First-principles data

Compound	Space group	System	Method	Remark	Result	lab value
LiRuGa2	Fm-3m	(110) surface, 8.6 Å film	optB88-vdW	-	WF 4.47 eV	-
rock-salt MgSe	Fm-3m	-	DFT-r2SCAN	-	Voigt-Reuss-Hill Poisson ratio ν_VRH 0.216; longitudinal wave speed cL in a polycrystal 5.558 km s⁻¹; polycrystalline transverse sound velocity 3.344 km s⁻¹; elastic-constant Debye temperature TD 403.0 K	-
YScN2	P4/mmm	(110) surface, 11.7 Å film	AM05	-	WF 2.86 eV	-
CdZnTe2	R3m	Mn substituting for Zn, 25% Mn	DFT-PBE	-	calculated widest gap in the density of states around EF 0.569 eV; calculated energy separation between the highest filled and lowest empty states 0.569 eV	-
Ti2Pt2GeSi	R3m	-	DFT-PBEsol	-	ΔEf -0.93 eV/atom	-
HfO2	P4_2/nmc	neutral point defect Va_{O}, O-rich case, periodic cell with 48 atoms	DFT-PBEsol	doubtful	formation energy 6.09 eV	-
InGaZnO4	R3m	-	PBE0+D4	-	calculated direct band gap 3.482 eV	InGaZnO4 (R-3m): band gap 3.27 eV (powder, optical gap)
InGa2AlP4	Cm	(010) face, t_film = 5.9 Å	HSE06@PBE	-	calculated bandgap energy 1.88 eV	-
Zr3CN	R3c	-	PET-MAD-S 1.6 (machine-learned potential)	-	bulk modulus B 164 GPa	-
SnGe2SeTe2	P3m1	-	DFT (LDA)	-	calculated widest gap in the density of states around EF 0.512 eV; calculated energy separation between the highest filled and lowest empty states 0.512 eV	-
TiAgAl2	P4/mmm	neutral point defect Va_{Al}, 32-atom supercell	DFT-r2SCAN	-	mean outward NN displacement Δr around the defect -0.012 Å; largest host-atom relaxation distance 0.110 Å	-
Fe3Co	Pmma	(100) face, t_film = 5.9 Å	DFT-PBEsol	-	mean nearest-neighbour distance 2.413 Å; slab thickness between the outermost nuclei 3.991 Å; minimum distance between any two atoms 2.371 Å	-